{"formula": "cubic CoNi3Al4", "sg": "Im-3m", "case": "+1% biaxial strain in the (001) plane", "xc": "r2SCAN", "net spin moment [μB/atom]": 0.19}
{"formula": "tetragonal PdFe", "sg": "P4/mmm", "case": "on the lattice of NiFe", "xc": "BLYP", "net spin moment [μB/atom]": 0.63, "lab value": "unstrained PdFe (CuAu type, P4/mmm): saturation moment per atom = 1.5 μB (298 K, atomically ordered)"}
{"formula": "cubic CrFeCoSi", "sg": "F-43m", "case": "at 5 GPa", "xc": "LDA", "net spin moment [μB/atom]": 0.47, "lab value": "CrFeCoSi (alloy, Fm-3m) at ambient pressure: saturation moment per atom = 0.705 μB (saturation magnetization)"}
{"formula": "tetragonal Co5Ge2Si3", "sg": "P4/mmm", "xc": "r2SCAN", "net spin moment [μB/atom]": 0.39}
{"formula": "rhombohedral NiSnO3 (nickel(II) stannate)", "sg": "R-3", "xc": "PBEsol", "net spin moment [μB/atom]": 0.00}
{"formula": "tetragonal CaMnBi2", "sg": "P4/nmm", "xc": "PBE", "net spin moment [μB/atom]": 0.00}
{"formula": "Ba3Ni2MoO9", "sg": "P63/mmc", "xc": "r2SCAN", "net spin moment [μB/atom]": 0.13}
{"formula": "MnPd2Ge", "sg": "Fm-3m", "case": "on the lattice of MnCo2Ge", "xc": "PBEsol", "net spin moment [μB/atom]": 0.87, "lab value": "unstrained MnPd2Ge (L21, Fm-3m): saturation moment per atom = 0.8 μB (spontaneous magnetisation at 4.2 or 5 K)"}
{"formula": "orthorhombic Cs2MnS2", "sg": "Ibam", "case": "-1% uniaxial strain along [001]", "xc": "PBE", "net spin moment [μB/atom]": 1.00}
{"formula": "orthorhombic Pb2RuTaO6", "sg": "Pmm2", "xc": "LAK", "net spin moment [μB/atom]": 0.10}
{"formula": "rhombohedral CuSnF6", "sg": "R-3", "xc": "PBE+U", "net spin moment [μB/atom]": 0.12}
{"formula": "orthorhombic Li2CoCl4", "sg": "Cmmm", "case": "+1.6% uniaxial strain along [100]", "xc": "PBEsol", "net spin moment [μB/atom]": 0.43, "lab value": "unstrained Li2CoCl4 (Cmmm): saturation moment per atom = 0.34 μB (powder, in a saturating field, 2.5 K, SQUID magnetisation at 70 kOe)"}
{"formula": "tetragonal Mn2Fe2Co10NiPd", "sg": "I4/mmm", "case": "-1% biaxial strain in the (001) plane", "xc": "PBEsol", "net spin moment [μB/atom]": 1.31}
{"formula": "Fe2CoNi", "sg": "Cmcm", "xc": "PBE", "net spin moment [μB/atom]": 1.91}
{"formula": "PtFe", "sg": "P-6m2", "xc": "SCAN", "net spin moment [μB/atom]": 1.63, "lab value": "PtFe (L1_0, P4/mmm): saturation moment per atom = 1.7 μB (approximate value, magnetometry)"}
{"formula": "Ba3RhMn2O9", "sg": "R3m", "xc": "PBE", "net spin moment [μB/atom]": 0.07}
{"formula": "EuSi6", "sg": "Cmcm", "xc": "LDA", "net spin moment [μB/atom]": 0.99}
{"formula": "tetragonal KRuSn2O6", "sg": "P4/mmm", "xc": "PBEsol", "net spin moment [μB/atom]": 0.50}
{"formula": "rhombohedral CoV2RuO6", "sg": "R3", "case": "+2% biaxial strain in the (0001) plane", "xc": "r2SCAN", "remark": "doubtful: the run may have ended in a false, metastable or unconverged electronic or spin state", "net spin moment [μB/atom]": 0.30}
{"formula": "hexagonal RbNiCl3 (rubidium nickel trichloride)", "sg": "P6_3/mmc", "xc": "PBEsol0", "net spin moment [μB/atom]": 0.40}
{"formula": "orthorhombic Na4PdCrO5", "sg": "Cmcm", "xc": "PBE+U", "net spin moment [μB/atom]": 0.18}
{"formula": "MnPBr", "sg": "Pca21", "case": "spins alternating (001) planes", "xc": "PBE", "net spin moment [μB/atom]": 0.00}
{"formula": "trigonal SrMn2As2", "sg": "P-3m1", "xc": "PBE", "remark": "not the ground state", "net spin moment [μB/atom]": 1.38}
{"formula": "rhombohedral PtFe3SiS2", "sg": "R-3m", "xc": "PBEsol", "net spin moment [μB/atom]": 0.82}
{"formula": "cubic MnAl3", "sg": "Pm-3m", "xc": "BLYP", "net spin moment [μB/atom]": 0.55}
{"formula": "CoAl", "sg": "P63/mmc", "xc": "PBE", "net spin moment [μB/atom]": 0.31}
{"formula": "trigonal CrFeSeTe", "sg": "P3m1", "xc": "PBE", "net spin moment [μB/atom]": 1.00}
{"formula": "trigonal CuCo", "sg": "P3m1", "case": "on the lattice of RhCo", "xc": "PBE", "net spin moment [μB/atom]": 0.84}
{"formula": "Mn2CoSn", "sg": "F-43m", "xc": "PBEsol", "net spin moment [μB/atom]": 1.81, "lab value": "saturation moment per atom = 0.745 μB (polycrystal, 5 K, SQUID)"}
{"formula": "trigonal Sr2PbMnO6", "sg": "P-3m1", "xc": "PBE", "remark": "not the ground state", "net spin moment [μB/atom]": 0.30}
{"formula": "PbMn2GeO6", "sg": "P4mm", "xc": "r2SCAN", "net spin moment [μB/atom]": 0.60}
{"formula": "monoclinic RbNi2F6", "sg": "C2/c", "xc": "r2SCAN", "net spin moment [μB/atom]": 0.00}